According to GGA-PBEsol, molybdenum phosphide (MoP) in P6_3/mmc (+1% isotropic strain within the (0001) plane) has a volume of 14.3 Å³ per atom. In the lab, unstrained MoP (P-6m2) shows a volume of 14.35 Å³/atom (diffraction).
At the rVV10 level, C20H16Br2 in P-1 (under 1.5 GPa) shows a volume of 9.4 Å³ per atom. In experiments on C20H16Br2 (P-1) at ambient pressure, the volume is 10.60 Å³/atom (133 K, diffraction).
According to r2SCAN+D3(BJ), carbon dioxide (CO2) in Pbcn has a volume of 13.8 Å³ per atom. Experiment gives CO2 (Pa-3) a volume of 14.82 Å³/atom (150 K, diffraction).
According to r²SCAN, CuSn6Sb2 (copper tin antimonide) in P-62m has a volume of 26.3 Å³ per atom.
At the PET-OMat-S (machine-learned potential) level, SnSi2 (tin silicide) in Pmna (+1% axial strain in the [010] direction) shows a volume of 24.5 Å³ per atom.
At the r²SCAN level, La2CoIr3B4C2 in P-4m2 shows a volume of 12.8 Å³ per atom.
At the vdW-DF3-opt2 level, MgTaRuAu in F-43m shows a volume of 16.3 Å³ per atom.
At the DFT-LDA level, BaLuCuCoO5 in P4mm (remark: doubtful) shows a volume of 11.4 Å³ per atom.
According to r²SCAN, the Mo-Ru compound Mo2Ru5 in R-3m has a volume of 14.2 Å³ per atom.
According to r²SCAN, Zr3PdNi3P4 (zirconium palladium nickel phosphide) in Pm has a volume of 15.2 Å³ per atom.
According to SevenNet-l3i5 (machine-learned potential), the Ti-Fe-Ir compound Ti2FeIr in P4/mmm has a volume of 14.1 Å³ per atom.
According to GGA-PBEsol, Ru3Si (ruthenium silicide) in Fm-3m has a volume of 13.3 Å³ per atom.